DFT results

Calculations on a Mo dopant on a Ge site (6-fold site) in Ge3N4 (I41/amd) (1 in 12) with PET-OMat-S+D3(BJ) (machine-learned potential) yield a substitution energy of 1.07 eV.

Calculations on TaMoW2B2 (Cmmm) with r2SCAN+SOC (remark: doubtful: it includes the strain energy of another functional's geometry) yield an energy of formation of -0.40 eV/atom.

With DFT-r2SCAN, we obtain for PtPd12Bi3 (P4/mmm) a density of states within about 0.4 eV of the Fermi level of 0.695 states/eV per atom.

Calculations on the (10-11) surface of Ta6Ru7 (R-3m) (13.1 Å film) with HISS (remark: doubtful: it includes the strain energy of another functional's geometry) yield a surface energy of 2.56 J/m2.

With DFT (LDA), we obtain for a (110) slab of VMo (P4/nmm) (10.8 Å film) a work function of 5.13 eV.

Calculations on a (110) slab of PdAuIn2 (P4/mmm) (4.7 Å film) with DFT-HSE06 yield a calculated band gap of 0.00 eV.

With PBEsol+DMFT, we obtain for a (010) slab of Nb2VSe4 (C2/m) (6.9 Å film) (remark: not the ground state) a largest lasting moment of a d shell in the paramagnet of 2.985 μB and a largest instantaneous moment of a d shell of 3.158 μB.

With DFT-PBEsol, we obtain for a (10-11) slab of Ni2H (P-3m1) (9.6 Å film) a net moment of 0.18 μB/atom.

With PET-OMAD-S (machine-learned potential), we obtain for La4AgAuSi4 (Cm) a shear modulus (Hill average) of 41.09 GPa, a Young's modulus (Hill average) of 103.2 GPa, a highest zone-centre vibration of the computed cell of 400.1 cm⁻¹, an energy of mixing from La2AgSi2 and La2AuSi2 in the C2/m structure of -0.710 meV/atom, a Poisson's ratio (Hill average) of 0.256 and a longitudinal speed of sound in a polycrystal of 4.227 km/s.

Calculations on CaMg2LaAg4 (R-3m) with DFT-HSE06 yield a density of states within about 0.4 eV of the Fermi level of 0.477 states/eV per atom.

With HISS, we obtain for a Li dopant on an Ag site (site 3 of 5) in PdAg5Sn2 (P3m1) (5% Li) a density of states within about 0.4 eV of the Fermi level of 0.272 states/eV per atom.

With rVV10, we obtain for a neutral O vacancy (site 2 of 5) in CdSn7O8 (Pmm2) (32-atom cell, from the pure elements) a defect formation energy of 2.74 eV.

With HSEsol, we obtain for a (010) slab of Co2PtNi3 (Amm2) (6.4 Å film) (remark: doubtful: it includes the strain energy of another functional's geometry) a surface energy of 2.00 J/m2.

Calculations on a (101) slab of Ir3Ge (I4/mcm) (4.4 Å film) with DFT-r2SCAN yield a density of states within about 0.2 eV of the Fermi level of 0.924 states/eV per atom.

Calculations on Si substituting for Al (site 4 of 4) in Ga4Al4P7As (R3m) (1 in 12) with DFT-PBEsol yield a calculated widest gap near the Fermi level of 0.753 eV and a calculated gap between filled and empty levels of 0.000 eV.

With DFT-r2SCAN, we obtain for a Hf dopant on an Y site in YRhAu2 (P4/mmm) (1 in 8) a density of states within about 0.4 eV of the Fermi level of 0.216 states/eV per atom.

Calculations on chalcopyrite ZnSiP2 (I-42d) with r2SCAN0 yield a calculated widest gap near the Fermi level of 2.815 eV and a calculated gap between filled and empty levels of 2.815 eV. As measured, ZnSiP2 (I-42d) has a band gap of 2.15 eV (chalcopyrite, single crystal, 77 K, pseudodirect, lowest of three valence bands, polarized optical absorption).

Calculations on a (110)-oriented film of Ti4IrCu (about 8 Å thick) with PBEsol+DMFT yield a calculated band gap of 0.00 eV.

Calculations on a neutral Hf vacancy in CaHf2Ni9 (R-3m) (36-atom cell) with DFT-HSE06 yield a density of states within about 0.4 eV of the Fermi level of 0.369 states/eV per atom, a spin polarisation near the Fermi level of -16.52 %, a net spin moment of the cell of 9.387 μB and a largest spin moment on one atom of 0.879 μB.

With DFT-r2SCAN, we obtain for Ag4Cu (P4/mmm) a lattice constant a of 2.890 Å and a lattice constant c of 19.31 Å.

With DFT-HSE06, we obtain for a (10-10)-oriented film of FePt2 (about 15 Å thick, with Mn for the outermost Fe) a density of states within about 0.2 eV of the Fermi level of 0.336 states/eV per atom, a spin polarisation near the Fermi level of -31.51 % and a largest spin moment on one atom of 4.395 μB.

With DFT-PBEsol, we obtain for Sc6Sb5Te (C2/m) an elastic Debye temperature of 301.3 K.

With r2SCAN+rVV10, we obtain for a Co dopant on a Pt site in Pt3NiSe8 (R-3m) (1 in 12) a lattice constant a of 7.281 Å, a lattice constant c of 16.87 Å, a mean distance from the doped site to its 6 nearest neighbours of 2.384 Å and a change in volume per atom of -1.665 %.

Calculations on a Zn dopant on a Si site (6-fold site) in Zr2Ni12Si7 (P-3) (1 in 14) with DFT-r2SCAN yield a lattice constant a of 9.181 Å, a lattice constant c of 3.533 Å, a mean distance from the doped site to its 6 nearest neighbours of 2.376 Å and a change in volume per atom of 0.467 %.

With DFT-HSE06, we obtain for a neutral vacant Nb site (site 1 of 5) in Nb14ZnSn (P4/mmm) (32-atom cell, from the pure elements) (remark: doubtful: it includes the strain energy of another functional's geometry) a defect formation energy of 2.09 eV.

With DFT-HSE06, we obtain for the (11-20) surface of ScInSe2 (R3m) (7.6 Å film) a surface energy of 0.44 J/m2.

Calculations on a Zn dopant on a Ti site in r-TiAl2 (1 in 8) with DFT-PBEsol yield a lattice constant a of 3.935 Å, a lattice constant c of 24.16 Å, a mean distance from the doped site to its 12 nearest neighbours of 2.814 Å and a change in volume per atom of 0.212 %.

With DFT-PBEsol, we obtain for Ba5Nb4O15 (P-3m1) a volume of 14.1 Å³/atom. Measurements on Ba5Nb4O15 (P-3m1) find a volume of 14.28 Å³/atom (298 K, diffraction).

Calculations on Gd substituting for Ba in CsLi2BaBr5 (P4/mmm) (1 in 4) with DFT-PBEsol yield a substitution energy of 2.20 eV.

Calculations on a Mg dopant on an Al site (site 2 of 2) in Ga2AlN3 (Pm) (1 in 8) with DFT-HSE06 (remark: doubtful: it includes the strain energy of another functional's geometry) yield a substitution energy of 3.93 eV.

With DFT-HSE06, we obtain for a neutral vacant O site (next to 1 Sn and 3 Zn) in Zn4SnGeO8 (C2/m) (28-atom cell, from the pure elements) a defect formation energy of 3.79 eV.

With DFT-r2SCAN, we obtain for Ta7NbPb (Imm2) (remark: doubtful: the cells may differ in a second way, such as a distortion that only some of them made, so their differences needn't come from the stated change) a density of states within about 0.4 eV of the Fermi level of 0.815 states/eV per atom and an energy of mixing from Nb8Pb and Ta8Pb in the I4/mmm structure of -2.553 meV/atom.